crystal; space group; case; method; remark; result; measured
ordered Ta0.5Nb0.5SiC2; No. 111; -; DFT-PBEsol; -; "electronic DOS in a window of about ±0.4 eV centered on the Fermi energy 0.538 states/eV per atom; ΔH_mix relative to NbSiC2 (P-4m2) and TaSiC2 (P-4m2) -0.594 meV/atom"; -
K2RhF6 (potassium hexafluororhodate(IV)); No. 164; H_i⁰ center, 27-atom simulation cell; DFT-r2SCAN; -; "electronic DOS in a window of about ±0.4 eV centered on the Fermi energy 0.244 states/eV per atom; near-EF spin polarization -83.76 %; net spin magnetisation per cell 2 Bohr magnetons; maximum spin magnetic moment on a single atom 0.495 Bohr magnetons"; -
Hf2TaC3; No. 71; Va_C⁰ center (site 2 of 2), 30-atom simulation cell; DFT-PBEsol; -; electronic DOS in a window of about ±0.4 eV centered on the Fermi energy 0.221 states/eV per atom; -
ordered Sn1.5Ge0.5C; No. 186; Ga_Sn center (next to 4 C), x_Ga = 16.7%; DFT-PBEsol; -; electronic DOS in a window of about ±0.4 eV centered on the Fermi energy 0.167 states/eV per atom; -
Pt5HgP; No. 123; -; WC; -; electronic DOS in a window of about ±0.4 eV centered on the Fermi energy 0.472 states/eV per atom; -
ordered CdS0.5Se0.5; No. 166; Cl_S center, x_Cl = 14.3%; DFT-PBE; -; electronic DOS in a window of about ±0.4 eV centered on the Fermi energy 0.077 states/eV per atom; -
fcc gold; -; -; DFT-PBEsol; -; "electronic DOS in a window of about ±0.4 eV centered on the Fermi energy 0.304 states/eV per atom; G_Hill 24.27 GPa; VRH Young's modulus 69.59 GPa; elastic stiffness constant C11 193.7 GPa; elastic stiffness constant C12 166.0 GPa; elastic stiffness constant C44 35.31 GPa"; shear modulus 27 GPa, Young's modulus 78 GPa (isotropic), C11 192.9 GPa (fcc, single crystal, 298 K), C12 157 GPa (single crystal, 298 K, adiabatic), C44 42 GPa (fcc)
AgAl; No. 156; -; PW91; -; electronic DOS in a window of about ±0.4 eV centered on the Fermi energy 0.313 states/eV per atom; -
KRbCrF6; No. 216; -; DFT-PBE; doubtful; "electronic DOS in a window of about ±0.4 eV centered on the Fermi energy 0.424 states/eV per atom; near-EF spin polarization 100 %"; -
Ta3NbC3; R3m; P substituting for C (site 2 of 3), 1 in 12; vdW-DF-C09; -; electronic DOS in a window of about ±0.4 eV centered on the Fermi energy 0.378 states/eV per atom; -
CaCu5-type YNi5; -; Va_Ni⁰ center (8-fold site), 36-atom simulation cell; DFT-PBE; -; "electronic DOS in a window of about ±0.4 eV centered on the Fermi energy 1.148 states/eV per atom; near-EF spin polarization -31.68 %; net spin magnetisation per cell 8.228 Bohr magnetons; maximum spin magnetic moment on a single atom 0.416 Bohr magnetons"; -
ordered Zr5Al0.5Ga0.5Sn3; No. 162; Hf_Zr center (site 2 of 3), x_Hf = 10%; DFT-PBE; -; electronic DOS in a window of about ±0.4 eV centered on the Fermi energy 0.619 states/eV per atom; -
Ta3CN2; No. 8; O_N center (site 1 of 2), substituted fraction x = 1/12; DFT (LDA); -; electronic DOS in a window of about ±0.4 eV centered on the Fermi energy 0.366 states/eV per atom; -
Pd2Si (dipalladium silicide); No. 157; -; DFT-r2SCAN; -; electronic DOS in a window of about ±0.4 eV centered on the Fermi energy 0.188 states/eV per atom; -
Lu2PtCoSb2; R3m; -; DFT-PBEsol; -; electronic DOS in a window of about ±0.4 eV centered on the Fermi energy 0.608 states/eV per atom; -
NbWS2Se2; -; sheet; DFT-PBEsol; -; electronic DOS in a window of about ±0.4 eV centered on the Fermi energy 0.479 states/eV per atom; -
Cs2CuF6; No. 225; -; DFT-PBE; doubtful; "electronic DOS in a window of about ±0.4 eV centered on the Fermi energy 0.330 states/eV per atom; near-EF spin polarization 87.32 %"; -
Ga4PbSi; No. 160; -; WC; -; electronic DOS in a window of about ±0.4 eV centered on the Fermi energy 0.419 states/eV per atom; -
LiAg2Ga; No. 225; -; DFT-PBE; -; electronic DOS in a window of about ±0.4 eV centered on the Fermi energy 0.269 states/eV per atom; -
Cu2NF; No. 115; -; DFT-PBE; doubtful: the average over energy may be far from the value at the Fermi level itself, and can even change the other way; electronic DOS in a window of about ±0.4 eV centered on the Fermi energy 0.379 states/eV per atom; -
TiNbB4; No. 164; Nb_Ti⁰ center, 54-atom simulation cell; DFT-PBEsol; -; electronic DOS in a window of about ±0.4 eV centered on the Fermi energy 0.255 states/eV per atom; -
ordered Sn0.5Ge0.5; No. 166; In_Sn center, substituted fraction x = 1/14; DFT-PBEsol; -; electronic DOS in a window of about ±0.4 eV centered on the Fermi energy 0.133 states/eV per atom; -
Co (cobalt metal); No. 225; Va_Co⁰ center, 27-atom simulation cell; DFT-PBEsol; -; "electronic DOS in a window of about ±0.4 eV centered on the Fermi energy 1.148 states/eV per atom; near-EF spin polarization -63.38 %; maximum spin magnetic moment on a single atom 1.688 Bohr magnetons"; -
ordered Zr0.5Ti0.5Sn; No. 31; Pb_Sn center (10-fold site), substituted fraction x = 1/16; DFT-r2SCAN; -; electronic DOS in a window of about ±0.4 eV centered on the Fermi energy 0.501 states/eV per atom; -
ordered Zr0.5Ti0.5N; No. 65; Sn_Ti center (site 2 of 2), x_Sn = 25%; DFT-PBEsol; -; electronic DOS in a window of about ±0.4 eV centered on the Fermi energy 0.326 states/eV per atom; -
ZrCuSiAs; No. 129; -; DFT-PBE; -; electronic DOS in a window of about ±0.4 eV centered on the Fermi energy 0.200 states/eV per atom; -
CsCl-type CaTl; No. 221; H_i⁰ center, 32-atom simulation cell; DFT-r2SCAN; -; electronic DOS in a window of about ±0.4 eV centered on the Fermi energy 0.440 states/eV per atom; -
L1₁-ordered PtCu; -; Va_Pt⁰ center, 32-atom simulation cell; DFT-PBEsol; -; electronic DOS in a window of about ±0.4 eV centered on the Fermi energy 0.547 states/eV per atom; -
Pd (palladium); No. 225; Cu_Pd center, x_Cu = 12.5%; DFT-PBEsol; -; electronic DOS in a window of about ±0.4 eV centered on the Fermi energy 1.288 states/eV per atom; -
HfZr2TiSi4; Pm; -; PW91; -; electronic DOS in a window of about ±0.4 eV centered on the Fermi energy 0.350 states/eV per atom; -
CoAgCu2; No. 156; Fe_Co center, x_Fe = 25%; WC; -; "electronic DOS in a window of about ±0.4 eV centered on the Fermi energy 0.676 states/eV per atom; near-EF spin polarization -51.58 %; net spin magnetisation per cell 8.209 Bohr magnetons; maximum spin magnetic moment on a single atom 2.975 Bohr magnetons"; -
Ge2InSbTe5; P3m1; B substituting for Ge (site 1 of 2), 1 in 8; DFT (LDA); -; electronic DOS in a window of about ±0.4 eV centered on the Fermi energy 0.307 states/eV per atom; -